DFT results

tetragonal CaLaSe2 (space group No. 123), -0.75% biaxial strain in the (001) plane
functional: HSE06
V/N: 27 A^3/atom

HgPbSSe (space group P2/m), at 6 GPa
functional: PBEsol
V/N: 22 A^3/atom

paramontroseite VO2 (space group Pnma), -1.6% biaxial strain in the (010) plane
functional: r2SCAN
V/N: 10 A^3/atom
experiment: unstrained VO2 (Pnma): volume 11.21 Å³/atom (diffraction)

Pt3Ni3Cd2 (space group Pmmm)
functional: r2SCAN
V/N: 15 A^3/atom

AuNiS2 (space group P2/c)
functional: PET-OMat-S (machine-learned potential)
V/N: 17 A^3/atom

tetragonal Hf2CrZn (space group No. 123)
functional: AM05
V/N: 17 A^3/atom

monoclinic Y7In2Se3 (space group No. 12), -1.5% biaxial strain in the (001) plane
functional: PET-OMAD-S (machine-learned potential)
V/N: 26 A^3/atom

LuNbSe4 (space group C2/c), -1% biaxial strain in the (001) plane
functional: PET-OMat-S (machine-learned potential)
V/N: 24 A^3/atom

orthorhombic MnAl2Ge (space group No. 63), spins alternating (100) planes
functional: LDA
V/N: 14 A^3/atom

tetragonal MnRh2Sb
functional: r2SCAN
V/N: 15 A^3/atom

cubic MgNi2Ga (space group No. 225)
functional: r²SCAN+rVV10
V/N: 12 A^3/atom

orthorhombic K2SI3Br3 (space group No. 42), +0.8% biaxial strain in the (001) plane
functional: HSE06
V/N: 36 A^3/atom